At the PBEsol level, tetragonal Sb4BNAs4 [I-4] (remark: without LO-TO splitting) shows a highest Γ-point phonon frequency of 607 cm^-1. According to LDA, monoclinic ZnIn2S2Se2 [C2] has a calculated E_g^dir of 1.037 eV. At the PBEsol+DMFT level, tetragonal Ti3Cu2Zn [P4/mmm] (on the lattice of Sc3Cu2Zn) shows a calculated band gap of 0.00 eV. According to GFN1-xTB (tight binding), SiC [P3m1] has a mean atomic volume of 11.3 A^3/atom. In experiments on SiC (R3m), the volume is 10.33 Å³/atom (diffraction). According to PET-OMAD-S (machine-learned potential), MgCdZnS3 [Cm] has a lowest optical-branch frequency at the BZ center (negative for an imaginary mode) of 62.85 cm^-1. At the LDA level, Cr2Ir [Fd-3m] (remark: without LO-TO splitting) shows a highest Γ-point phonon frequency of 303 cm^-1. According to LC-ωPBE, YScAl2N4 [P4mm] has a lowest optical-branch frequency at the BZ center (negative for an imaginary mode) of -225.2 cm^-1. According to r²SCAN, orthorhombic Ba4ZnCd [Cmmm] (-4.5% biaxial strain in the (001) plane) has a maximum distance from Ba to its first-shell neighbors of 4.183 Å and a strain perpendicular to the (001) plane of 2.406 %. According to MACE-MPA-0 (machine-learned potential), tetragonal Hf5Hg [P4/mmm] (remark: without LO-TO splitting) has a highest Γ-point phonon frequency of 121 cm^-1. At the PET-MAD-S 1.6 (machine-learned potential) level, orthorhombic SrMg2InGa [Fmm2] shows an ω_max(Γ) of the simulation cell of 242.3 cm^-1. According to r2SCAN0, trigonal GaAlN2 [P3m1] (on the lattice of InAlN2) has a calculated E_g^dir of 3.848 eV. At the r²SCAN level, rhombohedral Ti3Nb3Au2 [R32] shows a density of states within about 0.2 eV of the Fermi energy of 0.621 states/eV per atom.